Simulation summary

Compound, Symmetry, System, Theory, Remark, Result, expt.
Ga3O3N, R-3m, -, "r²SCAN+rVV10 with independent particles and HSE06's gap, where absorption reaches 1 per μm", 0.76 eV above the gap, photon energy at which absorption reaches 1 per μm 4.23 eV, -
orthorhombic NbNiAs2, No. 62, -, r²SCAN, -, bulk modulus 159 GPa, -
monoclinic Cu2HgSiTe3Se (010) surface, No. 8, -, r²SCAN+rVV10, -, surface energy 0.59 J/m², -
orthorhombic Bi2WO6 (BWO), No. 29, -, r²SCANh, -, theoretical least direct gap 3.33 eV; theoretical band gap with spin-orbit coupling 3.30 eV; density 9.32 g/cm³; energy above competing phases -45 meV/atom, density 9.5 g/cm³
trigonal potassium fluorogermanate, -, -, r²SCAN, -, volume 14.0 Å³ per atom, volume 14.13 Å³/atom (diffraction)
tetragonal Ti3PdAl4, No. 123, -, r²SCAN, -, net magnetic moment 0.00 μB per atom, -
monoclinic In2F3, No. 14, -, r²SCAN+rVV10, -, density 5.07 g/cm³; energy above competing phases 63 meV/atom; cohesive energy 3.80 eV/atom, -
Zr8C4N, R-3m, -, isotropic Eliashberg theory in r²SCAN, -, superconducting temperature by isotropic Eliashberg theory 0.0 K, -
cubic Zr7Te, No. 225, -, r²SCAN, -, formation energy -0.18 eV per atom, -
KBaGdMo3O12, Cc, -, "HSE06, on the structure from r²SCAN+U", -, electronic permittivity 3.39, -
MgPdBi, F-43m, start: PBEsol, G0W0@PBEsol, -, lifetime of electrons at 2 eV by G0W0 from PBEsol 13.4 fs; inelastic mean free path of electrons at 2 eV by G0W0 from PBEsol 8.9 nm; lifetime of holes at 2 eV by G0W0 from PBEsol 6.8 fs; inelastic mean free path of holes at 2 eV by G0W0 from PBEsol 3.3 nm; inelastic mean free path of electrons at 5 eV by G0W0 from PBEsol 2.5 nm, -
orthorhombic MgGe2O5, No. 55, -, HSE, -, theoretical least direct gap 4.81 eV, -
Ruddlesden-Popper Ba2ZrO4, -, -, r²SCAN, -, volume 16.9 Å³ per atom, volume 17.16 Å³/atom (diffraction)
rhombohedral Cu3TaSe3S, No. 160, -, r²SCAN+D4, -, net magnetic moment 0.00 μB per atom, -
orthorhombic Sc5Mo2C7, No. 65, -, r²SCAN, -, density 4.73 g/cm³; energy above competing phases -23 meV/atom; cohesive energy 6.61 eV/atom; states at Fermi level 0.20 per eV per atom, -
monoclinic MgHg2Te3, No. 9, -, r²SCANh, -, volume 34.6 Å³ per atom, -